At the r2SCAN+rVV10 level, a (30-1)-oriented surface of FeBiO (P2/c) shows a work function Φ of 4.13 eV.
According to r²SCAN, a (001)-oriented surface of Ga4Mg7Sr3 (C2/m) has a work function Φ of 3.30 eV.
According to r²SCAN, a (010)-oriented surface of V2TiC2 (Immm) has a work function Φ of 4.02 eV.
At the r²SCAN level, the (11-22) surface of Ti6O (P-31c) shows a work function Φ of 3.93 eV.
According to r²SCAN, a (01-18)-oriented surface of Co9Zr2Hf (R-3m) has a work function Φ of 4.33 eV.
According to r²SCAN, a (001)-oriented surface of In6IrBa (P4/mmm) has a work function Φ of 2.89 eV.
According to PBEsol, a (211)-oriented surface of NaB6 (Pm-3m) has a work function Φ of 4.46 eV.
According to r2SCAN+rVV10, a (021)-oriented surface of In2AuNa (Cmcm) has a work function Φ of 3.56 eV.
At the r2SCAN+rVV10 level, the (110) surface of Li2NiIn (F-43m) (no spin) shows a work function Φ of 3.93 eV.
According to r2SCAN+rVV10, the (11-22) surface of Zr5Sn3Si (P63/mcm) has a work function Φ of 4.06 eV.
At the r²SCAN level, the (0001) surface of Ti3PbC2 (P63/mmc) shows a work function Φ of 4.64 eV.
At the r²SCAN level, the (0001) surface of ScCu2P2 (P-3m1) shows a work function Φ of 5.24 eV.
According to r²SCAN, a (211)-oriented surface of potassium hexaboride (KB6) (Pm-3m) has a work function Φ of 3.89 eV.
At the r2SCAN+rVV10 level, a (001)-oriented surface of In2MgSr (Cmcm) shows a work function Φ of 3.12 eV.
According to r²SCAN, the (110) surface of CuMg4O5 (I4/mmm) has a work function Φ of 3.62 eV.
At the r²SCAN level, a (110)-oriented surface of tungsten (W) shows a work function Φ of 4.87 eV. Experiment gives it a work function of 5.25 eV (bcc, (110) face, thermionic emission).
At the r²SCAN level, the (150) surface of YCu4Si2 (Cmmm) shows a work function Φ of 4.19 eV.
At the r²SCAN level, a (21-31)-oriented surface of NbTi2O6 (P-31m) shows a work function Φ of 4.32 eV.
At the r²SCAN level, a (001)-oriented surface of Y4Ge2N (I4/mmm) shows a work function Φ of 2.69 eV.
At the r²SCAN level, the (10-1) surface of Sc6AsS3 (C2/m) shows a work function Φ of 3.18 eV.
At the r²SCAN level, a (111)-oriented surface of GaGd (Cmcm) shows a work function Φ of 3.62 eV.
At the r²SCAN level, a (131)-oriented surface of zirconium digermanide (ZrGe2) (Cmcm) shows a work function Φ of 4.31 eV.
According to r²SCAN, a (105)-oriented surface of Zn5MgSc4 (P4/mmm) has a work function Φ of 3.92 eV.
According to r2SCAN+rVV10, a (0001)-oriented surface of MoAg2Cl6 (R-3) has a work function Φ of 6.47 eV.